Calculated properties

crystal  symmetry  system  measured  theory  result
AuCuIn2Sn4  P3m1  -  -  PBEsol  density of states within about 0.4 eV of the Fermi level 0.465 states/eV per atom
HZn2BO4  No. 4  Si_{B} center, 12.5% Si  undoped HZn2BO4 (P21): band gap 5.33 eV (powder, 295 K, diffuse reflectance)  r2SCAN  computed widest gap near the Fermi level 1.821 eV; computed gap between filled and empty levels 1.293 eV